Calculated properties

According to PET-OMat-S+D3(BJ) (machine-learned potential), AuGaCl4 (space group C2/m) has a V/N of 23.6 A^3/atom.
According to GGA-PBEsol, Pb2HfNbO6 (space group P4/mmm) (+1.5% biaxial strain in the (001) plane) has a V/N of 13.8 A^3/atom.
According to r2SCAN meta-GGA, LiAsF6 (lithium hexafluoroarsenate) (space group R-3, no. 148) ((0001) biaxial strain, ε = +1.6%) (remark: doubtful: two programs disagree under PBEsol) has a V/N of 11.5 A^3/atom.
According to GGA-PBE, MnSnAs (space group Fddd, no. 70) has a V/N of 18.1 A^3/atom.
According to vdW-DF2, CuTaO3 (space group R-3c, no. 167) has a V/N of 11.9 A^3/atom.
At the GFN1-xTB (tight binding) level, SnSi3Ge4 (space group Cm, no. 8) ((001) biaxial strain, ε = -0.8%) shows a V/N of 23.9 A^3/atom.
According to r2SCAN meta-GGA, Mo3Sb7 (space group Im-3m) (at 3 GPa) has a V/N of 21.7 A^3/atom.
At the r²SCAN+rVV10 level, cubic strontium stannate (space group Pm-3m, no. 221) shows a V/N of 13.3 A^3/atom. Experimentally, SrSnO3 (Pnma) has a volume of 13.07 Å³/atom (diffraction).
At the PBE+D3(BJ) level, copper(I) bromide-IV (space group P4/nmm, no. 129) shows a V/N of 21.0 A^3/atom. In experiments on CuBr (F-43m), the volume is 23.09 Å³/atom (diffraction).
According to GGA-PBEsol, Ti3Cu3Ga2B (space group Amm2) has a V/N of 13.3 A^3/atom.
At the GGA-PBEsol level, CuPt-ordered InAlP2 (space group R3m, no. 160) shows a V/N of 22.8 A^3/atom.
According to rigid-ion Morse (force field), BaSr2Ti3O9 (space group P-3m1, no. 164) ((0001) biaxial strain, ε = -2%) has a V/N of 12.0 A^3/atom.
According to GGA-PBEsol, L10 NiPt (spin-paired calculation) has a V/N of 12.7 A^3/atom.
According to GGA-PBEsol, KScSn2O6 (space group Amm2) has a V/N of 13.2 A^3/atom.
At the GGA-PBEsol level, CuAuO2 (space group R-3m, no. 166) shows a V/N of 14.0 A^3/atom.
According to PBE+D3(BJ), RbLaAsCl (space group R3m, no. 160) ((0001) biaxial strain, ε = +0.5%) has a V/N of 33.6 A^3/atom.
At the GGA-PBEsol level, Mg2Si (magnesium silicide) (space group Fm-3m, no. 225) shows a V/N of 21.1 A^3/atom. Experiment gives it a volume of 21.34 Å³/atom (diffraction).
At the GGA-PBEsol level, Pb2ZrTiO6 (PZT 50/50) (space group P4/mmm, no. 123) (pressure: 2.5 GPa) shows a V/N of 13.0 A^3/atom.
According to GGA-PBE, HfNb3S8 (space group Cmmm) has a V/N of 21.0 A^3/atom.
According to GGA-PBE, MgZnO2 (space group R-3m) (-2% biaxial strain in the (0001) plane) has a V/N of 9.6 A^3/atom.
According to GGA-PBEsol, BaCeO3 (barium cerate) (space group Pm-3m, no. 221) has a V/N of 17.3 A^3/atom. When BaCeO3 (Pnma) is measured, the volume is 17.02 Å³/atom (298 K, diffraction).
At the MACE-MPA-0 (machine-learned potential) level, NbZr2TiO8 (space group C222, no. 21) shows a V/N of 13.8 A^3/atom.
According to GGA-PBEsol, NbP (niobium phosphide) (space group P-6m2, no. 187) has a V/N of 15.6 A^3/atom.
According to BLYP, AlB2-type vanadium diboride (space group P6/mmm, no. 191) ((0001) biaxial strain, ε = -3%) has a V/N of 7.9 A^3/atom. In the lab, unstrained VB2 (P6/mmm) shows a volume of 7.93 Å³/atom (295 K, diffraction).